First-principles data

| compound | symmetry | system | observed | functional | remark | result |
|---|---|---|---|---|---|---|
| Cu9Mg8Fe3Sb4O27 | P321 | - | - | r2SCAN+U | - | rigidity modulus 51 GPa; tensile modulus 138 GPa |
| magnesium scandium nitride (MgScN) | P4/nmm, no. 129 | - | - | DFT-r2SCAN | - | heat of formation -1.43 eV per atom |
| nickel niobium nitride (NiNb₂N₃) | P6₃/mcm, no. 193 | - | - | DFT-r2SCAN | - | computed electronic band gap 0.00 eV |
| vanadium zinc silicide (V₂ZnSi₃) | C2, no. 5 | - | - | DFT-r2SCAN | - | heat of formation -0.34 eV per atom |
| barium cobalt iron nitride (Ba₄CoFeN₄) | P6₃/m, no. 176 | - | - | DFT-r2SCAN | - | density ρ 5.16 g/cm³; energy above the convex hull of competing phases 122 meV/atom; cohesive energy 4.23 eV per atom |
| β-VO(PO₄) | Pnma, no. 62 | - | VO(PO4) (phase not stated): formation enthalpy = -1658.5 kJ/mol (298 K) | DFT-r2SCAN | - | heat of formation -2.43 eV per atom |
| rubidium titanium cadmium arsenide (RbTiCdAs₂) | Cmme, no. 67 | - | - | DFT-r2SCAN | - | density ρ 4.73 g/cm³; energy above the convex hull of competing phases 57 meV/atom; cohesive energy 3.14 eV per atom |
| K₃MgHf₂Ti₂Te₁₀ | P1̄, no. 2 | - | - | DFT-r2SCAN | - | rigidity modulus 15 GPa; tensile modulus 37 GPa |
| lead hafnium fluoride (PbHfF₈) | I4̄m2, no. 119 | - | - | DFT-r2SCAN | - | first-stage gravimetric F₂ release capacity 3.5 % |
| C₂₆H₂₆O₂N₁₀S₁₄ | P1̄, no. 2 | - | - | r2SCAN+D4 | - | incompressibility 12 GPa |
| titanium tungsten oxide (Ti₂WO₇) | P2₁/c, no. 14 | spin-paired calculation | - | r2SCAN+rVV10 | - | heat of formation -2.92 eV per atom |
| CaMo4Au2 | Amm2 | - | - | DFT-r2SCAN | - | magnetization M 0.00 μB/atom |
| Al2ZrO5 | Cmcm | - | - | DFT-HSE06 | - | computed electronic band gap 3.45 eV |
| VN | P63/mmc | - | VN (Fm-3m): bulk modulus = 267.7 GPa (film, from elastic constants measured by line-focus acoustic microscopy) | DFT-r2SCAN | - | incompressibility 353 GPa |
| zirconium tantalum vanadium selenide (ZrTaV₂Se₆) | P3̄c1, no. 165 | - | - | r2SCAN+rVV10 | - | V/N 20.8 Å^3/atom |
| Zr3Co2Pd2In2Sb | I-4m2 | (001) surface, another cut | - | r2SCAN+rVV10 | - | surface energy 1.67 J/m2 |
| FePO4 | P-1 | - | - | r2SCAN+U | - | mean Li half-cell voltage on discharge to 1.5 V 2.70 V; capacity for lithium uptake on discharge to 1.5 V 533 mAh/g; ΔV/V (Li half-cell, discharged to 1.5 V) 13 %; proportion of total capacity available from complete Fe reduction 100 % |
| Mg₁₃Rh(CN₂)₁₄ | P3̄m1, no. 164 | double counting: fixed, bands: pbesol, kelvin: 600 | - | PBEsol+DMFT at 600 K with a fixed double counting | - | relative DMFT spectral weight of the magnetic ions at the poorer gap edge (taken as 0 for no gap or a gap set by a wide band) 0.00 % |
| cobalt ruthenium sulfide (CoRu₂S₆) | Pbca, no. 61 | - | - | r2SCAN+rVV10 | - | density of states at the Fermi level 0.13 per eV per atom |
| LiB3O5 | P21 | - | - | G0W0 from r2SCAN | - | computed lowest direct energy gap at the G0W0 level including spin–orbit interaction 11.76 eV; computed ΔE_g (direct minus fundamental, SOC-corrected G0W0) 0.08 eV |
| silver hafnium vanadium oxide (Ag₂HfVO₅) | R3̄, no. 148 | - | - | r2SCAN+U | - | V/N 16.5 Å^3/atom |
| GeS₄ | P2₁, no. 4 | - | - | r2SCAN+rVV10 | - | computed electronic band gap 2.39 eV |
| lanthanum tungsten nitride (LaW₂N₃) | Cmmm, no. 65 | - | - | DFT-r2SCAN | - | V/N 14.0 Å^3/atom |
| Pd₂Au₃ intermetallic | P4/mmm, no. 123 | - | - | DFT-r2SCAN | - | density ρ 16.12 g/cm³; energy above the convex hull of competing phases 31 meV/atom; cohesive energy 3.77 eV per atom; density of states at the Fermi level 0.38 per eV per atom |
| zirconium niobium manganese silicide (Zr₂Nb₆Mn₉Si₂) | P6̄m2, no. 187 | - | - | DFT-r2SCAN | the magnetic order is undecided | magnetization M 0.13 μB/atom |
| niobium iron germanide (Nb₄Fe₅Ge₃) | Amm2, no. 38 | - | - | DFT-r2SCAN | - | density ρ 8.51 g/cm³; cohesive energy 5.31 eV per atom; density of states at the Fermi level 0.691 per eV per atom |
| potassium copper chloride (K₃Cu₂Cl₉) | C2/c, no. 15 | - | - | DFT-r2SCAN | - | V/N 25.2 Å^3/atom |
| Be₄SiN₄ | P6₃mc, no. 186 | - | - | DFT-HSE06 | - | computed lowest direct bandgap 4.84 eV |
| vanadium chromium germanide (VCrGe₂) | P2₁, no. 4 | - | - | DFT-r2SCAN | - | density ρ 7.14 g/cm³; energy above the convex hull of competing phases 61 meV/atom; cohesive energy 4.09 eV per atom; density of states at the Fermi level 0.39 per eV per atom |
| MnFeRu₂ intermetallic | Ama2, no. 40 | - | - | DFT-r2SCAN | - | incompressibility 192 GPa |
| copper titanium sulfide (CuTiS₂) | C2/m, no. 12 | - | - | r2SCAN+rVV10 | - | heat of formation -1.13 eV per atom |
| zinc-blende GaP | F-43m | - | - | DD-RSH-CAM with spin-orbit coupling | - | computed energy by which the lowest direct gap exceeds the band gap with the DD-RSH-CAM functional 0.58 eV |